Calculated properties

PBEsol gives AlAsIn₂P₂ (space group I-4m2, no. 119) a volumetric mass density of 4.457 g cm⁻³, a mean nearest-neighbour distance of 2.484 angstrom, a length of lattice vector a of 4.105 angstrom, a length of lattice vector c of 17.40 angstrom and an average In-site bond length (4 nearest neighbors) of 2.571 angstrom.
PBE+D3(BJ) predicts that SSeTi (space group P-6m2, no. 187) (P-6m2 configuration, 50% heteroatomic pairs) has a volumetric mass density of 4.489 g cm⁻³, a mean nearest-neighbour distance of 2.480 angstrom, a length of lattice vector a of 3.381 angstrom and a length of lattice vector c of 23.75 angstrom.
PBEsol gives Pb₃V (space group Pm-3n, no. 223) a volumetric mass density of 10.92 g cm⁻³, a mean nearest-neighbour distance of 3.033 angstrom, a length of lattice vector a of 5.892 angstrom and an average Pb-site bond length (14 nearest neighbors) of 3.424 angstrom.
PBEsol gives double perovskite Br₆Cs₂NaSc a volumetric mass density of 4.073 g cm⁻³, a mean nearest-neighbour distance of 2.902 angstrom, a length of lattice vector a of 10.99 angstrom and an average Br-site bond length (2 nearest neighbors) of 2.747 angstrom. As measured, it has a = 11.07 Å (elpasolite (cubic K2NaAlF6 type), powder X-ray diffraction).
PBE+D3(BJ) predicts that WHfSSe3 (space group P3m1) has a volumetric mass density of 8.243 g cm⁻³, a mean nearest-neighbour distance of 2.561 angstrom, a length of lattice vector a of 3.422 angstrom, a length of lattice vector c of 12.54 angstrom and an average Hf-site bond length (6 nearest neighbors) of 2.582 angstrom.
PBEsol predicts that LaO₆TiY₂ (space group P3m1, no. 156) has a volumetric mass density of 5.909 g cm⁻³, a mean nearest-neighbour distance of 2.217 angstrom, a length of lattice vector a of 3.664 angstrom, a length of lattice vector c of 11.13 angstrom and an average Ti-site bond length (4 nearest neighbors) of 2.108 angstrom.
PBEsol predicts that InGa2AlS6 (space group R3) has a volumetric mass density of 4.215 g cm⁻³, a mean nearest-neighbour distance of 2.399 angstrom, a length of lattice vector a of 6.210 angstrom, a length of lattice vector c of 16.76 angstrom and a mean first-shell distance at the S site of 2.459 angstrom.
PBEsol predicts that PSb (space group R3m) has a volumetric mass density of 5.658 g cm⁻³, a mean nearest-neighbour distance of 2.644 angstrom, a length of lattice vector a of 3.922 angstrom, a length of lattice vector c of 10.10 angstrom and an average P-site bond length (6 nearest neighbors) of 2.832 angstrom.
PBE+D3(BJ) predicts that Al₄S₂SeTe (space group P3m1, no. 156) (P3m1 configuration, 12% heteroatomic pairs) has a volumetric mass density of 3.240 g cm⁻³, a mean nearest-neighbour distance of 2.438 angstrom, a length of lattice vector a of 3.724 angstrom and a length of lattice vector c of 32.31 angstrom.
PBE predicts that BiCdPSn (space group R3m, no. 160) has a volumetric mass density of 6.058 g cm⁻³, a mean nearest-neighbour distance of 2.646 angstrom, a length of lattice vector a of 4.472 angstrom, a length of lattice vector c of 22.37 angstrom and an average P-site bond length (4 nearest neighbors) of 2.583 angstrom.
PBE predicts that As₂BiGa₃ (space group I-4m2, no. 119) has a volumetric mass density of 5.878 g cm⁻³, a mean nearest-neighbour distance of 2.562 angstrom, a length of lattice vector a of 4.230 angstrom, a length of lattice vector c of 17.93 angstrom and an average Bi-site bond length (4 nearest neighbors) of 2.714 angstrom.
PBE gives CoPd (space group P-6m2, no. 187) a volumetric mass density of 10.21 g cm⁻³, a mean nearest-neighbour distance of 2.639 angstrom, a length of lattice vector a of 2.701 angstrom, a length of lattice vector c of 4.257 angstrom and an average Pd-site bond length (12 nearest neighbors) of 2.670 angstrom.
PBEsol predicts that wurtzite HgTe (space group P63mc) has a volumetric mass density of 7.866 g cm⁻³, a mean nearest-neighbour distance of 2.822 angstrom, a length of lattice vector a of 4.603 angstrom, a length of lattice vector c of 7.553 angstrom and an average Hg-site bond length (4 nearest neighbors) of 2.823 angstrom. Experiment gives HgTe (F-43m) a density of 8.1 g/cm³.
rev-vdW-DF2 predicts that InB3N2P2 (space group P3m1) has a volumetric mass density of 3.490 g cm⁻³, a mean nearest-neighbour distance of 1.866 angstrom, a length of lattice vector a of 3.139 angstrom, a length of lattice vector c of 13.22 angstrom and an average In-site bond length (3 nearest neighbors) of 2.018 angstrom.
PBEsol predicts that β-trigermanium tetranitride (space group P6₃/m, no. 176) has a volumetric mass density of 5.258 g cm⁻³, a mean nearest-neighbour distance of 1.836 angstrom, a length of lattice vector a of 8.051 angstrom, a length of lattice vector c of 3.082 angstrom and an average Ge-site bond length (4 nearest neighbors) of 1.840 angstrom. In the lab, it shows a = 8.028, c = 3.077 Å (β). In the lab, Ge3N4 (phase not stated) shows a density of 5.25 g/cm³ (300 K).
PBE predicts that α-Sr2CrO4 (space group I4/mmm) has a volumetric mass density of 5.236 g cm⁻³, a mean nearest-neighbour distance of 2.105 angstrom, a length of lattice vector a of 3.809 angstrom, a length of lattice vector c of 12.73 angstrom and an average Cr-site bond length (6 nearest neighbors) of 1.935 angstrom. Experiment gives it a = 3.819, c = 12.505 Å (powder XRD).
r2SCAN+D3(BJ) predicts that AlB7As8 (space group Pmm2) has a volumetric mass density of 3.798 g cm⁻³, a mean nearest-neighbour distance of 1.964 angstrom, a length of lattice vector a of 3.423 angstrom, a b of 7.443 angstrom, a length of lattice vector c of 12.05 angstrom and a mean first-shell distance at the As site of 1.962 angstrom.
PBE+D3(BJ) gives 1T-titanium(IV) selenide a volumetric mass density of 5.551 g cm⁻³, a mean nearest-neighbour distance of 2.540 angstrom, a length of lattice vector a of 3.482 angstrom, a length of lattice vector c of 5.862 angstrom and an average Ti-site bond length (6 nearest neighbors) of 2.540 angstrom. As measured, TiSe2 (P-3m1) has a density of 5.26 g/cm³ (hexagonal) and a = 3.54, c = 6.007 Å (hexagonal).
rVV10 gives BeS₂Sn (space group P-6m2, no. 187) a volumetric mass density of 3.229 g cm⁻³, a mean nearest-neighbour distance of 2.320 angstrom, a length of lattice vector a of 3.568 angstrom, a length of lattice vector c of 17.90 angstrom and an average Sn-site bond length (3 nearest neighbors) of 2.580 angstrom.
PBEsol gives CuIn₄Pd (space group I422, no. 97) a volumetric mass density of 8.937 g cm⁻³, a mean nearest-neighbour distance of 2.772 angstrom, a length of lattice vector a of 6.605 angstrom, a length of lattice vector c of 5.359 angstrom and an average Pd-site bond length (10 nearest neighbors) of 2.790 angstrom.
PBE gives Sr (space group Fm-3m) a volumetric mass density of 2.655 g cm⁻³, a mean nearest-neighbour distance of 4.264 angstrom, a length of lattice vector a of 6.030 angstrom and an average Sr-site bond length (12 nearest neighbors) of 4.264 angstrom. Experimentally, Sr (Fm-3m) has a density of 2.6 g/cm³ (α (fcc)) and a = 6.084 Å (ccp, 298 K).
PBE gives NbN (space group I41md) a volumetric mass density of 8.163 g cm⁻³, a mean nearest-neighbour distance of 2.220 angstrom, a length of lattice vector a of 2.905 angstrom, a length of lattice vector c of 10.31 angstrom and an average N-site bond length (6 nearest neighbors) of 2.234 angstrom. In the lab, NbN (fcc, Fm-3m) shows a density of 8.4 g/cm³ (298 K).
PBEsol predicts that spinel cadmium dichromium tetraoxide has a volumetric mass density of 5.887 g cm⁻³, a mean nearest-neighbour distance of 2.016 angstrom, a length of lattice vector a of 8.585 angstrom and an average Cd-site bond length (4 nearest neighbors) of 2.144 angstrom. When it is measured, the density is 5790 kg/m³ and a = 8.567 Å (spinel).
PBE predicts that Cl₂CsCu (space group Cmcm, no. 63) has a volumetric mass density of 3.891 g cm⁻³, a mean nearest-neighbour distance of 2.593 angstrom, a length of lattice vector a of 4.147 angstrom, a b of 18.34 angstrom, a length of lattice vector c of 6.001 angstrom and an average Cu-site bond length (5 nearest neighbors) of 2.644 angstrom.